Computed values

uranium tetraboride (UB4) in Pmmm | GGA-PBE | largest atom-resolved magnetic moment: 1.75 μB | magnetic polarization J: 0.00 T | magnitude of the spin polarization at the Fermi level: 0.0 % | energy advantage of parallel spin alignment over the best alternative arrangement: -11 meV per magnetic atom
Li2TiVO5 in P4/nmm | r2SCAN+U (remark: the magnetic order is undecided) | largest atom-resolved magnetic moment: 0.70 μB | magnetic polarization J: 0.00 T | energy advantage of parallel spin alignment over the best alternative arrangement: 0.0 meV per magnetic atom
Cs3Fe4(PO4)4 in P1 | r²SCAN (remark: the magnetic order is undecided) | largest atom-resolved magnetic moment: 3.55 μB | magnetic polarization J: 0.42 T | magnitude of the spin polarization at the Fermi level: 100 %
Mn5F6 in R-3m | r2SCAN+U | largest atom-resolved magnetic moment: 4.27 μB | magnetic polarization J: 0.25 T | magnitude of the spin polarization at the Fermi level: 100 % | energy advantage of parallel spin alignment over the best alternative arrangement: -138 meV per magnetic atom
Mn2C in Pbcn | r²SCAN | largest atom-resolved magnetic moment: 2.56 μB | magnetic polarization J: 1.98 T | magnitude of the spin polarization at the Fermi level: 27 % | energy advantage of parallel spin alignment over the best alternative arrangement: 10 meV per magnetic atom
Li2MnCl4 in Cmmm | r2SCAN+U+rVV10 | largest atom-resolved magnetic moment: 4.48 μB | magnetic polarization J: 0.00 T | energy advantage of parallel spin alignment over the best alternative arrangement: -1 meV per magnetic atom
FeCrO3 in R-3 | r2SCAN+U | largest atom-resolved magnetic moment: 3.90 μB | magnetic polarization J: 0.47 T | energy advantage of parallel spin alignment over the best alternative arrangement: -143 meV per magnetic atom
NaLaNiRuO6 in C2/c | r2SCAN+U (remark: the magnetic order is undecided) | largest atom-resolved magnetic moment: 1.69 μB | magnetic polarization J: 0.40 T | magnitude of the spin polarization at the Fermi level: 100 % | energy advantage of parallel spin alignment over the best alternative arrangement: 0.0 meV per magnetic atom
MnNi2Cd in Fm-3m | r²SCAN | largest atom-resolved magnetic moment: 3.84 μB | magnetic polarization J: 1.09 T | magnitude of the spin polarization at the Fermi level: 24 % | energy advantage of parallel spin alignment over the best alternative arrangement: 41 meV per magnetic atom
K2WMoO6 in C2/m | r2SCAN+U | largest atom-resolved magnetic moment: 1.61 μB | magnetic polarization J: 0.09 T | energy advantage of parallel spin alignment over the best alternative arrangement: 74.2 meV per magnetic atom
Tl3VCl5 in P63/mcm | r2SCAN+rVV10 | largest atom-resolved magnetic moment: 2.46 μB | magnetic polarization J: 0.00 T | energy advantage of parallel spin alignment over the best alternative arrangement: -46 meV per magnetic atom
Sr2MnMoO5 in Ima2 | r2SCAN+U | largest atom-resolved magnetic moment: 3.94 μB | magnetic polarization J: 0.00 T | energy advantage of parallel spin alignment over the best alternative arrangement: -80 meV per magnetic atom
potassium manganese chloride (KMnCl3) in P4/mbm | r2SCAN+U | largest atom-resolved magnetic moment: 4.47 μB | magnetic polarization J: 0.00 T | energy advantage of parallel spin alignment over the best alternative arrangement: -35 meV per magnetic atom; vs experiment: KMnCl3 (orthorhombic, Pnma): ordered moment 3.78 μB (for Mn, 1.4 K)
Li5V3O8 in C2/c | r2SCAN+U (remark: the magnetic order is undecided) | largest atom-resolved magnetic moment: 1.35 μB | magnetic polarization J: 0.00 T | energy advantage of parallel spin alignment over the best alternative arrangement: -16 meV per magnetic atom
sodium gadolinium fluoride (NaGdF4) in P3 | r2SCAN+rVV10 | largest atom-resolved magnetic moment: 6.89 μB | magnetic polarization J: 0.37 T | energy advantage of parallel spin alignment over the best alternative arrangement: 0.0 meV per magnetic atom
MgNiF5 in P-1 | r2SCAN+U | largest atom-resolved magnetic moment: 1.73 μB | magnetic polarization J: 0.12 T | energy advantage of parallel spin alignment over the best alternative arrangement: 0.0 meV per magnetic atom
CaCoIn2 in Cmcm | r²SCAN | largest atom-resolved magnetic moment: 1.61 μB | magnetic polarization J: 0.00 T | magnitude of the spin polarization at the Fermi level: 0.0 % | energy advantage of parallel spin alignment over the best alternative arrangement: -14 meV per magnetic atom
gadolinium oxyfluoride (GdOF) in I4/m | r²SCAN | largest atom-resolved magnetic moment: 6.82 μB | magnetic polarization J: 0.00 T | energy advantage of parallel spin alignment over the best alternative arrangement: -2 meV per magnetic atom
KCo2F7 in P21/c | r²SCAN | largest atom-resolved magnetic moment: 3.01 μB | magnetic polarization J: 0.00 T
Mn4Rh2PdAu in Immm | r²SCAN | largest atom-resolved magnetic moment: 4.03 μB | magnetic polarization J: 0.00 T | magnitude of the spin polarization at the Fermi level: 0.0 % | energy advantage of parallel spin alignment over the best alternative arrangement: -83.1 meV per magnetic atom
FeReO5 in C2/c | r2SCAN+U | largest atom-resolved magnetic moment: 3.68 μB | magnetic polarization J: 0.00 T | energy advantage of parallel spin alignment over the best alternative arrangement: -227 meV per magnetic atom
Y6Ni2Pb in Immm | r²SCAN (remark: the magnetic order is undecided) | largest atom-resolved magnetic moment: 0.06 μB | magnetic polarization J: 0.02 T | magnitude of the spin polarization at the Fermi level: 10 % | energy advantage of parallel spin alignment over the best alternative arrangement: 1 meV per magnetic atom
LiCoF4 in P2_1/c | r2SCAN+U | largest atom-resolved magnetic moment: 3.09 μB | magnetic polarization J: 0.00 T | energy advantage of parallel spin alignment over the best alternative arrangement: -54 meV per magnetic atom; vs experiment: ordered moment 3.62 μB (for Co, at 2 K, by neutron diffraction, on a powder)
SrEuRu4P4 in P4/mmm | r²SCAN | largest atom-resolved magnetic moment: 6.79 μB | magnetic polarization J: 0.44 T | magnitude of the spin polarization at the Fermi level: 14 % | energy advantage of parallel spin alignment over the best alternative arrangement: 3 meV per magnetic atom
LiVF3 in Pmn2_1 | r2SCAN+U | largest atom-resolved magnetic moment: 2.26 μB | magnetic polarization J: 0.00 T | energy advantage of parallel spin alignment over the best alternative arrangement: -11.8 meV per magnetic atom
EuCdSn in P-62m | r2SCAN+rVV10 (remark: the magnetic order is undecided) | largest atom-resolved magnetic moment: 6.85 μB | magnetic polarization J: 1.00 T | magnitude of the spin polarization at the Fermi level: 26 % | energy advantage of parallel spin alignment over the best alternative arrangement: 0.0 meV per magnetic atom
Bi2TcO5 in C2/c | HSE | largest atom-resolved magnetic moment: 1.71 μB | magnetic polarization J: 0.00 T | energy advantage of parallel spin alignment over the best alternative arrangement: -47 meV per magnetic atom
Li2SrIr3 in P6/mmm | r²SCAN | largest atom-resolved magnetic moment: 0.68 μB | magnetic polarization J: 0.00 T | magnitude of the spin polarization at the Fermi level: 0.0 % | energy advantage of parallel spin alignment over the best alternative arrangement: -6 meV per magnetic atom
RbCrO2 in R-3m | r2SCAN+rVV10 | largest atom-resolved magnetic moment: 2.47 μB | magnetic polarization J: 0.00 T | energy advantage of parallel spin alignment over the best alternative arrangement: -2 meV per magnetic atom
UCoP2 in P4/nmm | r²SCAN | largest atom-resolved magnetic moment: 2.04 μB | magnetic polarization J: 0.47 T | magnitude of the spin polarization at the Fermi level: 70 % | energy advantage of parallel spin alignment over the best alternative arrangement: 6 meV per magnetic atom
LiCoSe in Pmma | r²SCAN | largest atom-resolved magnetic moment: 1.89 μB | magnetic polarization J: 0.00 T | magnitude of the spin polarization at the Fermi level: 0.0 % | energy advantage of parallel spin alignment over the best alternative arrangement: -10.1 meV per magnetic atom
Rb2PdCr9S16 in P1 | r²SCAN | largest atom-resolved magnetic moment: 2.76 μB | magnetic polarization J: 0.31 T | energy advantage of parallel spin alignment over the best alternative arrangement: -6 meV per magnetic atom